DFT-r2SCAN predicts that Mn3P (I-4) has a volume of 13.1 Å³ per atom. In the lab, Mn3P (I-4) shows a volume of 12.13 Å³/atom (diffraction).
r2SCAN+rVV10 gives ZrNb2H6 (Immm) a volume of 8.2 Å³ per atom.
DFT-r2SCAN gives Ru2MnAl (Fm-3m) a volume of 13.1 Å³ per atom.
r2SCAN+U predicts that YMoF6 (R-3) has a volume of 17.9 Å³ per atom.